Computed values

When SrLaAu2P2 (space group #164) is calculated with r2SCAN (remark: without LO-TO splitting), the highest optical phonon frequency at Γ is 243 1/cm.
We ran HSE06 on distrontium cuprate (space group #71) (+1.2% (001) biaxial strain) (remark: without LO-TO splitting) and found that its highest optical phonon frequency at Γ is 498 1/cm.
When zinc orthotitanate (space group #227) is calculated with r2SCAN (remark: without LO-TO splitting), the highest optical phonon frequency at Γ is 763 1/cm. In the lab, Zn2TiO4 (alloy, Fd-3m) shows a highest zone-centre phonon of 721 cm⁻¹ (295 K, polarized Raman).
When BaSeBr (space group #71) (uniaxial strain ∥ [010]: -4.5%) is calculated with PBEsol (remark: without LO-TO splitting), the highest optical phonon frequency at Γ is 264 1/cm.
We ran PET-OMAD-S (machine-learned potential) on Mo3Rh (space group #223) (remark: without LO-TO splitting) and found that its highest optical phonon frequency at Γ is 254 1/cm.
We ran r2SCAN on dibarium nitride (space group #129) (with the lattice vectors of Ba2O) (remark: without LO-TO splitting) and found that its highest optical phonon frequency at Γ is 504 1/cm.
We ran r2SCAN on Sc3Ru2Tl (space group P4/mmm) (on the lattice of Sc3Ru2Al) (remark: without LO-TO splitting) and found that its highest optical phonon frequency at Γ is 339 1/cm.
We ran r2SCAN on Ni4InGe3 (space group #229) (remark: without LO-TO splitting) and found that its highest optical phonon frequency at Γ is 242 1/cm.
When Cs3RbAu2P2 (space group #6) (+1.5% (001) biaxial strain) is calculated with r2SCAN (remark: without LO-TO splitting), the highest optical phonon frequency at Γ is 291 1/cm.
We ran r2SCAN on Al3PSb2 (space group #44) (+4.5% (001) biaxial strain) (remark: without LO-TO splitting) and found that its highest optical phonon frequency at Γ is 391 1/cm.
We ran rVV10 on ordered Bi2Se0.5Te2.5 (space group #166) (remark: without LO-TO splitting) and found that its highest optical phonon frequency at Γ is 139 1/cm.
We ran PBEsol on Rb2K3AgO2Te (space group #25) (remark: without LO-TO splitting) and found that its highest optical phonon frequency at Γ is 538 1/cm.
We ran HSE06 on HfPtZn2 (space group #216) (remark: without LO-TO splitting) and found that its highest optical phonon frequency at Γ is 178 1/cm.
When Zn3MoO6 (space group #146) is calculated with PBEsol (remark: without LO-TO splitting), the highest optical phonon frequency at Γ is 784 1/cm.
We ran SevenNet-l3i5 (machine-learned potential) on BaZn3In (space group #107) (remark: without LO-TO splitting) and found that its highest optical phonon frequency at Γ is 130 1/cm.
We ran PBEsol on GaAl2P3 (space group #71) (with the lattice vectors of GaAl2As3) (remark: without LO-TO splitting) and found that its highest optical phonon frequency at Γ is 219 1/cm.
When magnesium scandium selenide (space group #121) is calculated with GAM (remark: without LO-TO splitting), the highest optical phonon frequency at Γ is 278 1/cm.
We ran r2SCAN on ordered Ge0.4Sn0.6 (space group #160) (+1.5% (0001) biaxial strain) (remark: without LO-TO splitting) and found that its highest optical phonon frequency at Γ is 224 1/cm.
We ran rVV10 on TiSnPtS6 (space group #156) (remark: without LO-TO splitting) and found that its highest optical phonon frequency at Γ is 349 1/cm.
We ran PBEsol on YAgSe2 (space group #164) (remark: without LO-TO splitting) and found that its highest optical phonon frequency at Γ is 203 1/cm.
When Sr5MgO6 (space group #12) (+2% (100) biaxial strain) is calculated with PBEsol (remark: without LO-TO splitting), the highest optical phonon frequency at Γ is 440 1/cm.
We ran r2SCAN+D3(BJ) on Au3Ga3S3Te2Se (space group #157) (remark: without LO-TO splitting) and found that its highest optical phonon frequency at Γ is 316 1/cm.
We ran r2SCAN on MgIn2HfO6 (space group R3) (remark: without LO-TO splitting) and found that its highest optical phonon frequency at Γ is 669 1/cm.
When ZrTiCu (space group P4/mmm) is calculated with EAM (force field) (remark: doubtful: it relaxed to a cell whose proportions differ from the given one's by over 8%; without LO-TO splitting), the highest optical phonon frequency at Γ is 264 1/cm.